Within HSE06, MgO2 (space group Pnnm) is found to have a calculated electronic band gap of 5.65 eV. Experimentally, MgO2 (Pa-3) has an optical gap of 4.41 eV (nanostructure, UV-Vis absorption).
CuZnAuI4 (space group I-4) was studied in DD-r2SCANH with spin-orbit coupling, where its calculated electronic band gap equals 2.76 eV.
Ag2AuRhS4 (space group P2/m) was studied in HSE06, where its calculated electronic band gap equals 0.98 eV.
Within DD-r2SCANH with spin-orbit coupling, Al2Ge2O7 (space group C2/c) is found to have a calculated electronic band gap of 7.67 eV.
Within HSE06, Hf2TiNb3O9N3 (space group P2_1) is found to have a calculated electronic band gap of 3.66 eV.
Within r2SCAN, Re6Ir (space group P6_3/m) (spin-unpolarized) is found to have a calculated electronic band gap of 0.00 eV.
Within r2SCAN, MgHf3CN3 (space group Pm-3m) is found to have a calculated electronic band gap of 0.00 eV.
Ba3HfTa2S9 (space group P6_3/mmc) was studied in r2SCAN, where its calculated electronic band gap equals 0.30 eV.
Cu3ZnTe4 (space group I-42m) was studied in r2SCAN+rVV10, where its calculated electronic band gap equals 0.00 eV.
cubic double perovskite Sr2AlSbO6 was studied in HSE06, where its calculated electronic band gap equals 4.24 eV.
Y4Rh3PtSbTe3 (space group R3m) was studied in HSE06, where its calculated electronic band gap equals 0.64 eV.
ThMnSbN (space group P4/nmm) was studied in HSE06, where its calculated electronic band gap equals 1.08 eV.
Within r2SCAN, Y3AuO (space group Cmcm) is found to have a calculated electronic band gap of 0.00 eV.
Within GW (G0W0@r2SCAN), Mg2RuH4 (space group Cmcm) is found to have a calculated electronic band gap of 2.03 eV.
Within HSE06, AuAlTe2 (space group I-42d) is found to have a calculated electronic band gap of 1.19 eV.
Within r2SCAN0, Cs2Hf3O6(O2) (space group P2_1/m) is found to have a calculated electronic band gap of 4.53 eV.